Calculated properties

orthorhombic NbAlSn$_2$O$_6$ (Pmm2) by DFT-HSE06 → volume 12.8 Å³ per atom
monoclinic In$_2$S$_2$Te (Cc) by DFT-PBEsol → volume 29.6 Å³ per atom
tetragonal AlCa$_2$N$_4$ (I4/mmm) by DFT-PBEsol → volume 12.3 Å³ per atom
cubic SnRu$_2$Zr (Fm$\bar{3}$m), +0.5% biaxial strain in the (001) plane by DFT-HSE06 → volume 16.5 Å³ per atom
RbLiH2Cl4 (I422) by SevenNet-0 (machine-learned potential) → volume 22.7 Å³ per atom
Rb2In2PbSn (P4mm) by DFT-HSE06 → volume 37.0 Å³ per atom
hexagonal lithium niobite (P6$_3$/mmc), -3% uniaxial strain along [11-20] by PET-OMat-S+D3(BJ) (machine-learned potential) → volume 9.4 Å³ per atom [experiment: unstrained LiNbO2 (P63/mmc): volume = 9.66 Å³/atom (diffraction)]
NbVO5 (P21/m) by SCAN+rVV10 (remark: doubtful: the cell isn't fully relaxed) → volume 11.8 Å³ per atom
rhombohedral ReV$_3$Ta$_2$ (R$\bar{3}$m) by MS-PBEl → volume 15.2 Å³ per atom
elpasolite-type AlNaCs$_2$F$_6$ by DFT-r2SCAN → volume 15.9 Å³ per atom [experiment: AlNaCs2F6 (R-3m): volume = 16.46 Å³/atom (diffraction)]
trigonal Ir$_2$HfSc$_2$ (P$\bar{3}$m1), +2.25% uniaxial strain along [11-20] by PET-MAD-S 1.6 (machine-learned potential) → volume 19.9 Å³ per atom
trigonal Si$_5$C (P3m1), -1.6% biaxial strain in the (0001) plane by r2SCAN+rVV10 → volume 16.3 Å³ per atom
orthorhombic Fe$_2$RuCoSr$_2$Si$_4$ (C222) by DFT-r2SCAN → volume 17.2 Å³ per atom
A15 Ta3Au (Pm-3n) by DFT-PBEsol → volume 17.3 Å³ per atom [experiment: volume = 17.78 Å³/atom (diffraction)]
rhombohedral CeK$_2$CsCl$_6$ (R3) by DFT-r2SCAN → volume 37.2 Å³ per atom
tetragonal In$_2$RhIr (P4/mmm) by DFT-HSE06 → volume 16.5 Å³ per atom
Au5Sn (R32), at 20 GPa by PET-OMAD-S (machine-learned potential) → volume 16.0 Å³ per atom [experiment: Au5Sn (R32) at ambient pressure: volume = 17.88 Å³/atom (diffraction)]
tetragonal ZnFeY$_2$C (P4/mmm), +2.4% uniaxial strain along [110] by DFT-HSE06 → volume 17.9 Å³ per atom
orthorhombic WVCN (Pmn2$_1$) by DFT-PBEsol → volume 9.4 Å³ per atom
SrBi2TiO6 (R3), at 4 GPa by mBEEF → volume 14.5 Å³ per atom
Mg2Cd4TeSSe4 (C2/m) by DFT-HSE06 → volume 22.6 Å³ per atom
trigonal Zr$_3$S$_5$Te (P3m1) by DFT (LDA) → volume 22.2 Å³ per atom
monoclinic AlTa (P2$_1$/m) by DFT-r2SCAN → volume 16.6 Å³ per atom
tetragonal CrTa$_3$ (P4/mmm) by SevenNet-l3i5 (machine-learned potential) → volume 16.8 Å³ per atom